Calculated properties

NaS (sodium disulfide) in R3m, using the NaSe cell parameters | G0W0+BSE | EB of the lowest-lying direct exciton: 0.883 eV | energy of the first bright exciton: 2.637 eV | n(589 nm) with excitonic effects: 1.934
Cl₆LiRbSn in P312 | HSE06+BSE | EB of the lowest-lying direct exciton: 1.953 eV | energy of the first bright exciton: 2.938 eV
Sr2AlNbO6 in Fm-3m | HSE06+BSE | EB of the lowest-lying direct exciton: 0.756 eV | n(589 nm) with excitonic effects: 2.207
beta-cristobalite SiO2 in I-42d, +1.2% shear strain between [110] and [001] | HSE06+BSE | EB of the lowest-lying direct exciton: 1.343 eV | n(589 nm) with excitonic effects: 1.545 [expt.: unstrained SiO2 (quartz): refractive index 1.544 (at 589 nm, uniaxial crystal); unstrained SiO2 (α-quartz, P3121): exciton binding energy 0.6 eV (single crystal, approximate, absorption edge minus first exciton peak)]
Mg₂NbO₆Y in R3, using the Mg₂ScNbO₆ cell parameters | HSE06+BSE | EB of the lowest-lying direct exciton: 1.109 eV | energy of the first bright exciton: 4.370 eV | n(589 nm) with excitonic effects: 2.131
Na₂SeO₄ (sodium selenate) in I4̄2m, using the Na₂TeO₄ cell parameters | HSE06+BSE | EB of the lowest-lying direct exciton: 3.112 eV | energy of the first bright exciton: 4.220 eV | n(589 nm) with excitonic effects: 1.560 [expt.: unstrained Na2SeO4 (Fddd): refractive index 1.52 (powder, at 589 nm, middle principal value, grain immersion)]
ZnZrF₆ (zinc hexafluorozirconate) in R3̄ | HSE06+BSE | EB of the lowest-lying direct exciton: 2.553 eV | energy of the first bright exciton: 6.521 eV | n(589 nm) with excitonic effects: 1.571
Br₂FLa in P6₃/mmc | HSE06+BSE (remark: doubtful) | EB of the lowest-lying direct exciton: 1.167 eV | energy of the first bright exciton: 3.959 eV | n(589 nm) with excitonic effects: 1.965
K₂O₈PbSe₂ in R3̄m | HSE06+BSE | EB of the lowest-lying direct exciton: 1.529 eV | energy of the first bright exciton: 4.154 eV | n(589 nm) with excitonic effects: 1.913
Cl₅CsMgRb₂ in Immm | HSE06+BSE | EB of the lowest-lying direct exciton: 0.905 eV | n(589 nm) with excitonic effects: 1.741
SO2 in Aea2, at 3 GPa | HSE06+BSE | EB of the lowest-lying direct exciton: 2.987 eV | energy of the first bright exciton: 1.901 eV
La2YAlO6 in R-3 | HSE06+BSE (remark: doubtful) | EB of the lowest-lying direct exciton: 0.583 eV | energy of the first bright exciton: 5.628 eV | n(589 nm) with excitonic effects: 2.124
GeSiN2O in Cm, +0.5% biaxial strain in the (001) plane | HSE06+BSE | EB of the lowest-lying direct exciton: 0.517 eV | energy of the first bright exciton: 4.975 eV | n(589 nm) with excitonic effects: 1.997
CaF₂ (calcium fluoride) in Pnma | HSE06+BSE (remark: doubtful: differences from other cells or methods may come from unequal k-meshes, smearings or other settings) | EB of the lowest-lying direct exciton: 1.545 eV | energy of the first bright exciton: 8.314 eV [expt.: CaF2 (Fm-3m): exciton binding energy 1 eV (single crystal, from exciton peak to conduction band bottom, spectra accuracy about 0.6 eV, X-ray emission/quantum yield spectra)]
CdK₂O₂ in I4/mmm | HSE06+BSE | EB of the lowest-lying direct exciton: 1.380 eV | energy of the first bright exciton: 2.323 eV
ZnWO4 in P2/c, +2% uniaxial strain along [010], other dimensions held | HSE06+BSE | EB of the lowest-lying direct exciton: 0.421 eV | energy of the first bright exciton: 4.123 eV | n(589 nm) with excitonic effects: 2.317 [expt.: unstrained ZnWO4 (P2/c): refractive index 2.19 (single crystal, at 633 nm)]